Simulation summary

C14H4Se12 [P21] was studied in DFT-LDA, where its mean electron effective mass equals 4.58 m_e. Within DFT-LDA, Na2FeBr4 [Cmmm, orthorhombic] (120° magnetic spiral) is found to have a largest spin moment on one atom of 3.470 μB. MnS2 [Fmm2, orthorhombic] was studied in rev-vdW-DF2 (remark: doubtful: it relaxed to a cell whose proportions differ from the given one's by over 8%), where its formation energy equals -0.63 eV/atom. In experiments on MnS2 (hauerite, Pa-3), the formation enthalpy is -223.8 kJ/mol (298 K). Within DFT (r2SCAN), V7Sn [I4/mmm, tetragonal] is found to have a density of states within about 0.2 eV of the Fermi level of 1.168 states/eV per atom, a shear modulus (Hill average) of 61.41 GPa, a Young's modulus (Hill average) of 165.6 GPa, an elastic constant C11 of 270.9 GPa, an elastic constant C12 of 130.1 GPa and an elastic constant C13 of 141.4 GPa. Mg4SSe3 [Amm2] (+2.4% biaxial strain in the (001) plane) was studied in DFT (r2SCAN), where its hole mass (harmonic mean over directions) equals 0.655 m_e, its energy relative to the unstrained cell equals 4.083 meV/atom and its mean in-plane stress, positive in tension equals 1.056 GPa. Pb2ZrSnO6 [Pm, monoclinic] (+1.5% (001) biaxial strain) was studied in DFT (r2SCAN), where its lattice constant a equals 4.232 Å, its lattice constant b equals 4.187 Å, its lattice constant c equals 8.206 Å, its density equals 8.228 g/cm³, its mean distance to the nearest neighbour equals 2.108 Å and its shortest distance from O to its first shell of neighbours equals 1.998 Å. FePdNi [P-6m2] was studied in AM05, where its density of states within about 0.2 eV of the Fermi level equals 0.842 states/eV per atom, its mean Fermi velocity equals 3.250 10⁵ m/s, its spin polarisation near the Fermi level equals -66.55 % and its largest spin moment on one atom equals 2.874 μB. Within DFT-LDA, Cs2TlCl5 [I4mm, tetragonal] (+0.75% uniaxial strain parallel to [110]) is found to have a theoretical band gap of 1.73 eV. V2AlC [R3m] was studied in hybrid DFT (HSE06), where its theoretical band gap equals 0.00 eV. Experiment gives V2AlC (MAX phase) a band gap of 0 eV (metallic, no gap). Within PET-OMat-S (machine-learned potential), U2Cu4Bi5 [I4/mmm, tetragonal] (remark: not the ground state) is found to have a volume of 23.5 Å³/atom. LaMnGe [Pmmn] (spins 90° spiral) was studied in DFT-LDA, where its density of states within about 0.4 eV of the Fermi level equals 1.085 states/eV per atom and its largest spin moment on one atom equals 2.294 μB. Measurements on LaMnGe (P4/nmm) find an ordered moment of 3.58 μB (for Mn, 2 K, neutron powder diffraction). CdO [Fm-3m] (+1.6% biaxial strain in the (001) plane) was studied in DFT (r2SCAN), where its volume equals 13.4 Å³/atom. Measurements on unstrained CdO (Fm-3m) find a volume of 12.94 Å³/atom (diffraction).